Computed values

When Ag6AlSb (Pmm2, no. 25) (+1% uniaxial strain parallel to [010]) is calculated with vdW-DF-C09, the calculated band gap is 0.00 eV.
When Ge2Ni2Pt4Si (Amm2, no. 38) (-1% (001) biaxial strain) is calculated with PBEsol, the calculated band gap is 0.00 eV.
When 1T-Se2Sn (P-3m1, no. 164) (+0.75% uniaxial strain parallel to [11-20]) is calculated with PBE+D3(BJ), the calculated band gap is 0.27 eV. In the lab, unstrained Se2Sn (CdI2 type, P-3m1) shows a band gap of 0.97 eV (single crystal, 300 K, indirect, forbidden transitions, optical absorption edge).
We ran LDA on Al2As5In4Sb (Cm, no. 8) (-1% (100) biaxial strain) and found that its calculated band gap is 0.00 eV.
When Cu3TaTe3Se (R3m) (-1.2% biaxial strain in the (10-10) plane) is calculated with r2SCAN0, the calculated band gap is 2.47 eV.
We ran HSE06 on AlGaInN5Sc2 (Cm, no. 8) (+3% (001) biaxial strain) and found that its calculated band gap is 2.91 eV.
We ran r2SCAN on SSeZn2 (P3m1, no. 156) and found that its calculated band gap is 2.09 eV.
When CaCO3 (Pnma) (+0.8% biaxial strain in the (001) plane) is calculated with HSE06@PBE, the calculated band gap is 7.04 eV.
When TaRhCu2 (P4/mmm) is calculated with BLYP, the calculated band gap is 0.00 eV.
We ran r2SCAN+D4 on β-InSe (P63/mmc) (+1.6% biaxial strain in the (0001) plane) and found that its calculated band gap is 0.58 eV. Experiment gives unstrained InSe (P63/mmc) a band gap of 1.28 eV.
When Pb2BiTaO6 (Pmm2) (at 3 GPa) is calculated with HSE06@PBE, the calculated band gap is 2.11 eV.
We ran vdW-DF-cx on LiNbO3 (R3c) and found that its calculated band gap is 3.33 eV. Measurements on it find a band gap of 4.19 eV (ultraviolet reflectivity).
When KLiSe (P4/nmm, no. 129) is calculated with HSE06, the calculated band gap is 3.64 eV.
We ran r2SCAN on GaGe2Sb3Se4Te4 (Cm, no. 8) and found that its calculated band gap is 0.00 eV.
We ran r2SCAN on CuMgO2 (Ama2, no. 40) and found that its calculated band gap is 0.00 eV.
When CsSi (I41/acd, no. 142) (+1.5% (100) biaxial strain) is calculated with PBEsol, the calculated band gap is 1.08 eV.
We ran PBEsol on scheelite SrWO4 (I41/a) and found that its calculated band gap is 4.44 eV.
We ran PBEsol on Cd2SSe (P-6m2, no. 187) (remark: doubtful: the gap is so narrow that the bands may be crossed or inverted) and found that its calculated band gap is 0.11 eV.
We ran r2SCAN on NbMo3C2N2 (P3m1) (+3.6% biaxial strain in the (0001) plane, other dimensions held) and found that its calculated band gap is 0.00 eV.
We ran HSE06@PBE on a sheet of Bi2Te2S and found that its calculated band gap is 1.69 eV.
When AlGa2InSb4 (R3m, no. 160) (+3% uniaxial deformation along [0001], cell otherwise fixed) is calculated with r2SCAN (remark: doubtful: the gap is so narrow that the bands may be crossed or inverted), the calculated band gap is 0.02 eV.
When argutite (GeO2) (-0.5% (001) biaxial strain) is calculated with GW (G0W0 from PBEsol), the calculated band gap is 3.73 eV. Experimentally, unstrained GeO2 (rutile, P42/mnm) has a band gap of 4.68 eV.
When CSi2 (I4/mmm) is calculated with LDA, the calculated band gap is 0.00 eV.
We ran r2SCAN on AgCu4 (C2/m) (+2% biaxial strain in the (100) plane) and found that its calculated band gap is 0.00 eV.
We ran LDA on B20 RuSi (+1.5% uniaxial strain parallel to [001]) (remark: doubtful: the gap is so narrow that the bands may be crossed or inverted) and found that its calculated band gap is 0.14 eV. Experimentally, unstrained RuSi (P213) has a band gap of 0.31 eV (activated resistivity).
When Ge3N4O2Si (P1, no. 1) (-1.6% uniaxial strain parallel to [010]) is calculated with PBE, the calculated band gap is 3.16 eV.
We ran HSE06@PBE on NaLaZr2O6 (I-42m) and found that its calculated band gap is 5.66 eV.
When cubic perovskite Br3CsPb is calculated with HSE06, the calculated band gap is 2.27 eV.
When S2V (Imma, no. 74) is calculated with HSE06, the calculated band gap is 0.00 eV.
We ran PBE+D3(BJ) on S7SeW4 (P3m1, no. 156) and found that its calculated band gap is 0.76 eV.
We ran HSE06@PBE on KNbO3 (Amm2) and found that its calculated band gap is 3.81 eV.
When MoReS8W2 (Imm2, no. 44) (-3.6% uniaxial strain parallel to [100]) is calculated with LDA, the calculated band gap is 0.00 eV.